{"compound": "Tl2MnCrF7", "space_group": "Imma", "method": "PBE+U", "ΔE_f [eV atom⁻¹]": -2.70}
{"compound": "red copper oxide", "space_group": "Pn-3m", "system": "under biaxial strain of +2.4% in the (110) plane, other dimensions fixed", "measured": "unstrained Cu2O (cuprite, Pn-3m): highest zone-centre phonon 605 cm⁻¹ (single crystal, infrared reflectance with Kramers-Kronig transformation)", "method": "DFT-PBEsol", "remark": "without LO-TO splitting", "top zone-centre optical mode [1/cm]": 605}